First-principles data

Formula, Symmetry, Method, Remark, Result, expt.
Heusler Co2MnSi, No. 225, r²SCAN+D3, -, lattice parameter a 5.560 Å, a = 5.67 Å (L21)
P2Se5, No. 14, BLYP, it relaxed far from the starting structure, lattice parameter a 12.286 Å; b lattice parameter 37.417 Å; c-axis length 11.037 Å; crystallographic angle β 115.31 deg, -
Hf2SnC MAX phase, P63/mmc, RPBE, -, lattice parameter a 3.359 Å; c-axis length 14.656 Å, "a = 3.32, c = 14.388 Å"
Th3P4-type Hf3N4, -, HSEsol, -, lattice parameter a 6.641 Å, a = 6.702 Å (powder)
CuCd(SeO3)2, No. 14, hybrid DFT (HSE06), -, lattice parameter a 7.440 Å; b lattice parameter 10.969 Å; c-axis length 7.357 Å; crystallographic angle β 95.14 deg, -
Heusler Co2TiSn, Fm-3m, vdW-DF3-opt2, -, lattice parameter a 6.040 Å, a = 6.077 Å (Heusler)
V2AlC MAX phase, P63/mmc, optB86b-vdW, -, lattice parameter a 2.893 Å; c-axis length 13.076 Å, "a = 2.913, c = 13.14 Å (H phase (Cr2AlC type))"
ordered scheelite-type Bi3FeMo2O12, -, PBE+D3, D3 may have made this false, lattice parameter a 16.938 Å; b lattice parameter 11.700 Å; c-axis length 5.294 Å; crystallographic angle β 107.70 deg, -
C15 ZrFe2, -, BEEF-vdW, -, lattice parameter a 7.078 Å, "a = 7.074 Å (C15 Laves, polycrystal, X-ray diffraction)"
alpha-WB, No. 141, DFT-PBEsol, -, lattice parameter a 3.120 Å; c-axis length 16.856 Å, "a = 3.115, c = 16.92 Å (α-MoB type, tetragonal)"
diopside (CaMgSi2O6), -, vdW-DF-cx, -, lattice parameter a 9.783 Å; b lattice parameter 8.904 Å; c-axis length 5.268 Å; crystallographic angle β 105.77 deg, "a = 9.747, b = 8.932, c = 5.249 Å (powder XRD, on the paper's own axes)"
CaAlSiN3, No. 9, DFT (r2SCAN), -, lattice parameter a 9.845 Å; b lattice parameter 5.646 Å; c-axis length 5.037 Å; crystallographic angle β 90.13 deg, -
Cs2SnP2Se6, No. 14, BEEF-vdW, -, lattice parameter a 10.556 Å; b lattice parameter 13.545 Å; c-axis length 11.311 Å; crystallographic angle β 94.65 deg, -
Ni2MnIn, Fm-3m, rev-vdW-DF2, -, lattice parameter a 6.013 Å, "a = 6.067 Å (L2_1 Heusler, cubic, 293 K, X-ray diffraction)"
Bi2Fe4O9, No. 55, r²SCAN+rVV10, -, lattice parameter a 7.943 Å; b lattice parameter 8.415 Å; c-axis length 5.985 Å, "a = 7.976, b = 8.444, c = 6.006 Å (orthorhombic Pbam, 300 K, neutron powder diffraction, on the paper's own axes)"
Cd12Ge17B8O58, No. 81, RPBE, -, lattice parameter a 15.331 Å; c-axis length 4.824 Å, "a = 14.928, c = 4.697 Å (293 K, diffraction)"
KBaB5O9, No. 14, vdW-DF2, -, lattice parameter a 6.801 Å; b lattice parameter 14.737 Å; c-axis length 8.554 Å; crystallographic angle β 104.84 deg, -
BiMn2O5, No. 55, LAK, -, lattice parameter a 7.702 Å; b lattice parameter 8.616 Å; c-axis length 5.814 Å, "a = 7.54, b = 8.534, c = 5.766 Å (diffraction, on the paper's own axes)"
VCo3, P63/mmc, optB88-vdW, -, lattice parameter a 4.963 Å; c-axis length 12.093 Å, "a = 5.032, c = 12.27 Å (diffraction)"
cadmoindite (CdIn2S4), -, revPBE, -, lattice parameter a 11.105 Å, a = 10.797 Å (spinel)
CoSn-type RhPb, -, OFR2, -, lattice parameter a 5.670 Å; c-axis length 4.450 Å, "a = 5.678, c = 4.428 Å (diffraction)"
AlB2-type TaB2, P6/mmm, vdW-DF2, -, lattice parameter a 3.101 Å; c-axis length 3.457 Å, "a = 3.088 Å (AlB2 type, X-ray diffraction)"
Li3NiCoMnO6, C2, r²SCAN+rVV10, -, lattice parameter a 4.938 Å; b lattice parameter 8.521 Å; c-axis length 4.977 Å; crystallographic angle β 109.42 deg, -
wurtzite ZnS, P63mc, optB88-vdW, -, lattice parameter a 3.835 Å; c-axis length 6.300 Å, "a = 3.81, c = 6.24 Å (wurtzite 2H)"
SrGa2S4, No. 70, vdW-DF-cx, -, lattice parameter a 12.196 Å; b lattice parameter 20.412 Å; c-axis length 20.716 Å, "a = 12.222, b = 20.501, c = 20.843 Å (orthorhombic layered, single crystal, 293 K, Fddd setting, single-crystal XRD, on the paper's own axes)"
Li2PbGeS4, No. 121, LAK, -, lattice parameter a 6.528 Å; c-axis length 8.245 Å, "a = 6.522, c = 7.76 Å"
ZnMn2O4, No. 141, HSEsol, -, lattice parameter a 5.655 Å; c-axis length 9.179 Å, "a = 5.75, c = 9.17 Å (hetaerolite)"
LiBa4Ga5Se12, No. 114, MS2, -, lattice parameter a 13.703 Å; c-axis length 6.531 Å, "a = 13.591, c = 6.515 Å (93 K, diffraction)"
benitoite-type BaTiSi3O9, -, MS2, -, lattice parameter a 6.647 Å; c-axis length 9.795 Å, "a = 6.61, c = 9.72 Å (benitoite)"
rutile-type FeF2, -, r²SCAN+D4, -, lattice parameter a 4.639 Å; c-axis length 3.324 Å, "a = 4.697, c = 3.309 Å (rutile)"
columbite-type MgNb2O6, -, HSE06+D3, -, lattice parameter a 14.095 Å; b lattice parameter 5.646 Å; c-axis length 4.982 Å, "a = 14.188, b = 5.7, c = 5.033 Å (diffraction, on the paper's own axes)"
palmierite-type Ba3V2O8, -, revTPSS, -, lattice parameter a 5.778 Å; c-axis length 21.359 Å, "a = 5.78, c = 21.34 Å (single crystal, 298 K)"